crystal & space group & system & measured & method & remark & result \\
\hline
YNi4B & P6/mmm & at 5 GPa & YNi4B (P6/mmm) at ambient pressure: band gap = 0 eV (a metal, no gap) & r2SCAN+rVV10 & - & calculated E$_g$ 0.0 eV \\
Zn$_2$CdHgSe$_4$ & I$\bar{4}$2m, tetragonal & - & - & DFT (PBEsol) & - & average volume per atom 25 Å³/atom \\
RbBrCl$_2$ & R$\bar{3}$m, rhombohedral & under biaxial strain of -1% in the (0001) plane & - & DFT-LDA & - & directional harmonic mean hole mass ⟨1/m$_h$*⟩⁻¹ 2.095 mₑ; energy difference ΔE with respect to the unstrained lattice 0.830 meV per atom; average in-plane normal stress (+ tensile, − compressive) -0.514 GPa \\
Ta$_2$O$_5$ & Cmmm, orthorhombic & input structure: Cmmm, No. 65 & Ta2O5 (phase not stated): electronic permittivity = 4.84 (from refractive index squared), refractive index = 2.28 (at 400 nm) & DFT (PBEsol) & - & lowest optical phonon frequency at Γ (imaginary shown as negative) 10.24 cm-1; ε$_∞$ (isotropic average) 5.492; n$_{avg}$ (long-wavelength limit, mean over directions) 2.343 \\
SiS$_2$ & I4/mcm, tetragonal & - & - & TASK & - & calculated min. direct gap 4.357 eV \\
Hf3S & P6322 & - & - & r2SCAN meta-GGA & - & elastic stiffness coefficient c$_{33}$ 177.5 GPa; elastic stiffness coefficient c$_{44}$ 54.38 GPa; ν (Hill average) 0.344; polycrystalline P-wave velocity 4.114 km s⁻¹; transverse sound velocity v$_t$ of the polycrystalline aggregate 2.005 km s⁻¹; Debye characteristic temperature from elastic data 244.3 K \\
Ag$_2$MnSO$_6$ & R3, rhombohedral & - & - & LAK & doubtful & directional harmonic mean hole mass ⟨1/m$_h$*⟩⁻¹ 3.261 mₑ \\
SrSb$_2$ & P2$_1$/m, monoclinic & - & a = 4.887, b = 4.28, c = 9.177 Å (experimental cell quoted from ICSD entry 52307, on the paper's own axes) & DFT (PBEsol) & - & a-axis length 4.836 Å; b lattice parameter 4.314 Å; unit-cell parameter c 8.976 Å; D$_{calc}$ 6.030 g/cm3; mean nearest-neighbour distance 3.083 Å; interaxial angle β in the conventional cell 103.1 degrees \\
Hf$_4$BP$_3$ & Pm$\bar{3}$m, cubic & - & - & AM05 & - & calculated E$_g$ 0.0 eV \\
ZnZrN2 & I41/amd & - & - & HSEsol & - & calculated E$_g$ 1.7 eV \\
C2H8MgN2O4Te2 & P21/c & at 8 GPa & - & r2SCAN+rVV10 & - & average volume per atom 11 Å³/atom \\
Mo$_2$Co & I4/mcm, tetragonal & ε_[110] = -1.5%, uniaxial & - & r2SCAN meta-GGA & - & density of states within about 0.2 eV of the Fermi energy 1.006 states/eV per atom; energy difference ΔE with respect to the unstrained lattice 2.659 meV per atom; uniaxial tensile stress (negative in compression) -4.243 GPa \\
Nb$_2$C & P$\bar{3}$m1, trigonal & under biaxial strain of +2% in the (11$\bar{2}$0) plane & - & MACE-MPA-0 (machine-learned potential) & - & average volume per atom 14 Å³/atom \\
Sr$_2$Ta$_2$O$_7$ & C2/m, monoclinic & - & Sr2Ta2O7 (Cmcm): band gap = 4.6 eV & HSE06 hybrid DFT & - & calculated min. direct gap 6.250 eV \\
AgZnIn$_2$ & R$\bar{3}$m, rhombohedral & under biaxial strain of +1.2% in the (0001) plane & - & DFT (PBEsol) & - & density of states within about 0.2 eV of the Fermi energy 0.325 states/eV per atom; energy difference ΔE with respect to the unstrained lattice 1.615 meV per atom; average in-plane normal stress (+ tensile, − compressive) 0.908 GPa \\
MoIr & Pnma, orthorhombic & - & - & DFT (PBEsol) & - & density of states within about 0.4 eV of the Fermi energy 0.774 states/eV per atom; ΔE (vs. Pmma phase) 37.95 meV per atom \\
C$_4$Br$_6$ & C2/m, monoclinic & - & - & r2SCAN meta-GGA & - & directional harmonic mean hole mass ⟨1/m$_h$*⟩⁻¹ 1.778 mₑ \\
PdCu$_2$F$_5$ & C2/m, monoclinic & - & - & SevenNet-l3i5 (machine-learned potential) & - & ΔE$_f$ -1.2 eV/atom \\
NbSe2Cl2 & - & sheet, -1% uniaxial strain in its plane, at right angles to a shortest lattice vector & - & DFT (PBEsol) & - & energy difference ΔE with respect to the unstrained lattice 0.548 meV per atom; 2D uniaxial stress σ (positive in tension) -0.507 N/m \\
CoNi$_4$Al$_5$ & P3m1, trigonal & - & - & DFT-LDA & - & calculated E$_g$ 0.0 eV \\
NdOAt & P4/nmm, tetragonal & - & - & r2SCAN+D3(BJ) & - & net spin moment 1.0 μ_B/atom \\
2H-Ge & - & under biaxial strain of +1.5% in the (11$\bar{2}$0) plane & - & GFN1-xTB (tight binding) & - & energy difference ΔE with respect to the unstrained lattice 4.340 meV per atom; average in-plane normal stress (+ tensile, − compressive) 1.900 GPa \\
Nb$_2$VPt & P4$_2$/mmc, tetragonal & alternating spin-up and spin-down (110) planes & - & DFT (PBEsol) & - & D$_{calc}$ 11.29 g/cm3; mean nearest-neighbour distance 2.572 Å \\
Ge$_5$SSe$_2$Te$_2$ & R$\bar{3}$m, rhombohedral & 4 GPa & - & r2SCAN meta-GGA & - & average volume per atom 22 Å³/atom \\